{"formula": "ScCu2GaO4", "sg": "P-3m1", "case": "-1.5% biaxial strain in the (0001) plane", "xc": "MACE-MPA-0 (machine-learned potential)", "volume [Å³ per atom]": 12.1}
{"formula": "SrAuSi3", "sg": "I4mm", "case": "+1.5% equibiaxial strain in (001)", "xc": "PET-OMAD-S (machine-learned potential)", "volume [Å³ per atom]": 19.3}
{"formula": "CdI2-type MgI2", "experiment": "volume = 34.18 Å³/atom (150 K, diffraction)", "xc": "r2SCAN+D4", "volume [Å³ per atom]": 34.8}
{"formula": "ordered GaSb0.8As0.2", "sg": "R3m", "xc": "PBEsol", "volume [Å³ per atom]": 27.4}
{"formula": "ordered ZnS0.6Se0.4", "sg": "R3m", "xc": "Stillinger-Weber (force field)", "volume [Å³ per atom]": 21.0}
{"formula": "BN", "sg": "Fmm2", "case": "+1.2% equibiaxial strain in (010)", "experiment": "unstrained BN (F-43m): volume = 5.91 Å³/atom (diffraction)", "xc": "GFN1-xTB (tight binding)", "volume [Å³ per atom]": 9.5}
{"formula": "Co2PtIrSi4", "sg": "Pm", "xc": "PET-OMat-S (machine-learned potential)", "volume [Å³ per atom]": 13.3}
{"formula": "ordered CoGe0.25Si0.75", "sg": "R3", "case": "-1.5% equibiaxial strain in (0001)", "xc": "PBEsol", "volume [Å³ per atom]": 10.7}
{"formula": "La2CdGeO6", "sg": "P4/mmm", "xc": "PBE", "volume [Å³ per atom]": 13.6}
{"formula": "ZrSi5N8", "sg": "Pm", "case": "+3% equibiaxial strain in (010)", "xc": "GFN1-xTB (tight binding)", "volume [Å³ per atom]": 12.5}
{"formula": "ordered HgCl0.5I0.5", "sg": "I4mm", "xc": "LDA", "volume [Å³ per atom]": 29.1}
{"formula": "InGa3Al2P6", "sg": "Pm", "case": "uniaxial strain ε = +1% along [010]", "xc": "SevenNet-l3i5 (machine-learned potential)", "volume [Å³ per atom]": 21.8}
{"formula": "Ca2InN", "sg": "Cmcm", "experiment": "volume = 22.16 Å³/atom (diffraction)", "xc": "LDA", "volume [Å³ per atom]": 20.5}
{"formula": "TiSiO4", "sg": "F-43m", "xc": "PBE", "volume [Å³ per atom]": 20.9}
{"formula": "Cd2ZnS2Se", "sg": "I-4m2", "xc": "WC", "volume [Å³ per atom]": 23.7}
{"formula": "MnFeCo3Ni3", "sg": "P4mm", "case": "uniaxial strain ε = +3% along [001]", "xc": "MEAM (force field)", "volume [Å³ per atom]": 11.3}